DFT results

Compound  Space group  experiment  Method  Result
GaAs  -  band gap 1.42 eV (300 K, bulk)  hybrid DFT (HSE06)  computed smallest direct gap 1.36 eV
BaGeN2  I-42d, #122  -  hybrid DFT (HSE06)  computed smallest direct gap 3.98 eV
KMo2F7  P2/m, #10  -  DFT (PBE)  computed smallest direct gap 1.54 eV
K2CaMgP2  Ibam, #72  -  hybrid DFT (HSE06)  computed smallest direct gap 2.59 eV
Li4ZrO4  Cmcm, #63  -  hybrid DFT (HSE06)  computed smallest direct gap 6.34 eV
HClO  I-4  -  r²SCAN+D4  computed smallest direct gap 2.98 eV
BaCd(SO4)2  C2/m, #12  -  hybrid DFT (HSE06)  computed smallest direct gap 6.40 eV; theoretical density 3.94 g/cc; decomposition energy (negative if stable) 14 meV/atom
NaY2CuS4  C2/m, #12  -  hybrid DFT (HSE06)  computed smallest direct gap 0.96 eV
pyrite-type SnO2  Pa-3, #205  SnO2 (P42/mnm): band gap 3.64 eV; SnO2 (cassiterite, P42/mnm): density 6.9 g/cm³ (specific gravity)  hybrid DFT (HSE06)  computed smallest direct gap 2.79 eV; theoretical density 7.61 g/cc; decomposition energy (negative if stable) 115 meV/atom
CsMgAs  P2_13, #198  -  hybrid DFT (HSE06)  computed smallest direct gap 1.79 eV
ZnCoSe2  P-4m2, #115  -  DFT (r2SCAN)  computed smallest direct gap 1.26 eV
anatase TiO2  -  smallest direct gap 3.5 eV (anatase), density 3.9 g/cm³ (anatase, theoretical density)  r²SCANh  computed smallest direct gap 3.74 eV; theoretical density 3.91 g/cc
TlBr  I41md  TlBr (Pm-3m): smallest direct gap 3.05 eV (optical)  hybrid DFT (HSE06)  computed smallest direct gap 3.35 eV
TlCuSe  P4/nmm, #129  -  r²SCAN+rVV10  computed smallest direct gap 0.94 eV
K35F39  P2/m, #10  -  hybrid DFT (HSE06)  computed smallest direct gap 3.24 eV
RbPb2Br5  I4/mcm, #140  optical gap 3.47 eV (polarized optical absorption edge)  HSEsol  computed smallest direct gap 3.98 eV; computed band gap with SOC 3.19 eV; theoretical density 5.84 g/cc; decomposition energy (negative if stable) -14 meV/atom